DFT results

DFT-r2SCAN predicts that F on O's site next to N on O's site in anatase TiO2 in I41/amd has a lowest energy found relative to the nearest-neighbour configuration for defects 3.73 Å apart in charge state 0 of 0.07 eV, a lowest energy found relative to the nearest-neighbour configuration for defects 3.78 Å apart in charge state 0 of -0.06 eV, a lowest energy found relative to the nearest-neighbour configuration for defects 3.97 Å apart in charge state 0 of -0.08 eV and a lowest energy found relative to the nearest-neighbour configuration for defects 4.51 Å apart in charge state 0 of 0.09 eV.
r²SCAN with HSE06 band edges gives a H interstitial in Ba3ZnNb2O9 in P-3m1 (in the growth that favours it most) an E_form (E_F at midgap) of 0.42 eV.
DFT-r2SCAN predicts that a Cu2InGaSe4(102) slab in I-4 (top layer half a layer of Se, then Se, from the bulk band edges) has a CBM depth below vacuum of 4.82 eV.
In the lab, InP3 (R-3m) shows a volume of 19.79 Å³/atom (diffraction). DFT-r2SCAN predicts that InP3 in R-3m has a volume of 20.4 Å³ per atom.
DFT-r2SCAN predicts that a NiPt3(110) slab in Cmmm (top layer NiPt, then 2 Pt) has a WF of 5.25 eV.
DD-RSH-CAM gives C vacancy in C15H13F in Cc (site 4a at 0.05 0.09 0.11) (remark: further charges may be stable) a (0/-) thermodynamic transition level above the valence band edge of 5.56 eV, a (0/-) thermodynamic transition level below the conduction band edge of 0.27 eV, a (-/2-) thermodynamic transition level above the valence band edge of 5.59 eV and a (-/2-) thermodynamic transition level below the conduction band edge of 0.23 eV.
DFT-HSE06 predicts that an O vacancy neighboring a H interstitial in bixbyite In2O3 (remark: the atom fills the vacancy) has a pairing energy ((V_{O}-H_{i})^• from V_{O}^• + H_{i}^• + e⁻, positive means attraction) of 0.54 eV.
Measurements on MoN (phase not stated) find a work function of 5.33 eV (capacitor top electrode material). DFT-r2SCAN predicts that the (100) surface of MoN in Pm-3m (ending in MoN2 over Mo2N) has a WF of 4.70 eV.